DFT results

Within PET-OMat-S (machine-learned potential), Sb$_{6}$ScY$_{5}$ (C2/m) is found to have a bulk modulus K of 58 GPa.

As measured, AuIn2 (Fm-3m) has a volume of 22.91 Å³/atom (diffraction). blue gold (AuIn$_{2}$) was studied in PET-OMAD-S (machine-learned potential), where its mean atomic volume equals 23.3 Å^3/atom.

Ga$_{2}$Pd$_{5}$Sr (Immm) was studied in r²SCAN+D3(BJ), where its D(E) averaged from about 0.2 eV below to about 0.2 eV above E$_{F}$ equals 0.286 states/eV per atom.

C$_{4}$CoHgN$_{4}$Se$_{4}$ (I-4) (under biaxial strain of +1.6% in the (001) plane, other dimensions fixed) was studied in HSE06, where its electron band mass equals 4.11 m0.

Cd$_{2}$PbSe$_{2}$Te (P3m1) (with the lattice vectors of PbMg$_{2}$Se$_{2}$Te) was studied in SCAN, where its D(E) averaged from about 0.2 eV below to about 0.2 eV above E$_{F}$ equals 0.061 states/eV per atom.

Within rSCAN, BaCu$_{2}$HgP$_{2}$ (P-3m1) is found to have a D(E) averaged from about 0.2 eV below to about 0.2 eV above E$_{F}$ of 0.223 states/eV per atom.

Ge$_{3}$Ir$_{2}$Ni$_{2}$Si (Pm) (biaxially strained by +3% in the (010) plane) was studied in PET-MAD-S 1.6 (machine-learned potential), where its mean atomic volume equals 14.6 Å^3/atom.

Ga$_{2}$Hf$_{6}$Ni (P-62m) (-1.5% [0001] uniaxial strain) was studied in r²SCAN, where its a-axis length equals 7.726 Å, its cell length c equals 3.294 Å, its ρ$_{calc}$ equals 12.37 g/cm3, its average nearest-neighbour interatomic distance equals 2.734 Å, its shortest bond length from Hf to its first coordination sphere equals 2.558 Å and its longest Hf bond length in the first coordination shell equals 3.294 Å.